* Mg3RhPd2Ga3 in P-62m, hexagonal: r²SCAN lattice constant a 7.300 Å, lattice constant c 3.124 Å
* AlB3As4 in R3m, rhombohedral, substitutional Si impurity at the As site (site 4 of 4), 1 of 16 replaced: r²SCAN lattice constant a 3.492 Å, lattice constant c 35.56 Å, mean distance from the doped site to its 3 nearest neighbours 2.065 Å, change in volume per atom -1.179 %
* SrSiV2O8 in P-3, trigonal: GGA-PBEsol lattice constant a 5.295 Å, lattice constant c 6.571 Å, density 3.596 g/cm³, mean distance to the nearest neighbour 1.779 Å, mean distance from V to its 4 nearest neighbours 1.707 Å
* Cd6S4SeTe in R3, Al substituting for Cd (next to 3 S and 1 Se), 1 in 12: r²SCAN lattice constant a 7.380 Å, lattice constant c 20.77 Å, mean distance from the doped site to its 4 nearest neighbours 2.344 Å, change in volume per atom -0.754 %
* Ag2SiS3 in P2_1/c, monoclinic, substitutional Zn impurity at the Ag site (3-fold site), 1 of 8 replaced: GGA-PBEsol lattice constant a 6.596 Å, lattice constant b 6.488 Å, lattice constant c 13.16 Å, mean distance from the doped site to its 3 nearest neighbours 2.363 Å, change in volume per atom 0.309 %
* Au3Ag12Cu in P4/mmm, tetragonal, substitutional Pd impurity at the Ag site (site 1 of 5), 1 of 24 replaced: r²SCAN (remark: doubtful: the k-mesh, or the interpolation on it, may be too coarse) lattice constant a 4.075 Å, lattice constant c 16.29 Å
* Sc3Co2Zn3 in P-62m, hexagonal: r²SCAN lattice constant a 6.681 Å, lattice constant c 3.354 Å
* ordered Mg0.5Zn0.5Sc in P4/mmm, tetragonal: r²SCAN lattice constant a 3.393 Å, lattice constant c 7.271 Å
* PbFe2P4O14 in P-1, triclinic, substitutional S impurity at the O site (site 1 of 7), 1 of 28 replaced: GGA-PBEsol (remark: not the ground state) lattice constant a 4.878 Å, lattice constant b 7.108 Å, lattice constant c 8.090 Å, mean distance from the doped site to its nearest neighbour 2.007 Å, change in volume per atom 4.581 %
* A15 Ta3Au in Pm-3n, cubic, substitutional Hf impurity at the Au site, 1 of 8 replaced: r²SCAN lattice constant a 5.225 Å, mean distance from the doped site to its 12 nearest neighbours 2.918 Å, change in volume per atom 0.832 %
* In2Al2As3Sb in Amm2, orthorhombic, substitutional Zn impurity at the Al site, x_Zn = 25%: r²SCAN lattice constant a 4.158 Å, lattice constant b 8.551 Å, lattice constant c 12.11 Å, mean distance from the doped site to its 4 nearest neighbours 2.502 Å, change in volume per atom -0.675 %
* V2In in I4/mmm, tetragonal: r²SCAN lattice constant a 3.185 Å, lattice constant c 9.389 Å, density 7.558 g/cm³, mean distance to the nearest neighbour 2.626 Å, shortest distance between two atoms 2.496 Å
* IrB (iridium monoboride) in Cmcm, orthorhombic, substitutional Cu impurity at the Ir site, 1 of 16 replaced: r²SCAN lattice constant a 3.962 Å, lattice constant b 5.914 Å, lattice constant c 3.940 Å, mean distance from the doped site to its 5 nearest neighbours 2.175 Å, change in volume per atom 0.407 %
* UAl3 in Pm-3m: GGA-PBEsol (remark: not the ground state) lattice constant a 4.217 Å; vs experimental value: a = 4.254 Å
* La3CoAl3Sn2 in P31m, trigonal: r²SCAN lattice constant a 7.498 Å, lattice constant c 4.504 Å
* ordered Sn0.6Ge0.4Se2 in P-1, triclinic: r²SCAN+D3(BJ) lattice constant a 3.738 Å, lattice constant b 7.225 Å, lattice constant c 14.35 Å